TiFe6Ge6 (P6/mmm): calculated and measured properties

Lattice constant c
- calculated, GGA-PBE: 8.055 Å
- lab: 7.987 Å (2 K, powder neutron diffraction)
- lab: 7.991 Å (300 K, powder neutron diffraction)

Lattice constant a
- calculated, GGA-PBE: 5.023 Å
- lab: 4.998 Å (2 K, powder neutron diffraction)
- lab: 5.024 Å (Fe3Mn4Ge6 type, polycrystal, X-ray diffraction)
- lab: 5.012 Å (300 K, powder neutron diffraction)
- lab: 5.027 Å (powder X-ray diffraction)

Volume
- calculated, MACE-MPA-0 (machine-learned potential): 13.49 Å³/atom
- calculated, PET-OMat-S (machine-learned potential): 13.46 Å³/atom
- calculated, GGA-PBE: 13.54 Å³/atom
- calculated, r²SCAN: 13.58 Å³/atom
- lab: 13.37 Å³/atom (diffraction)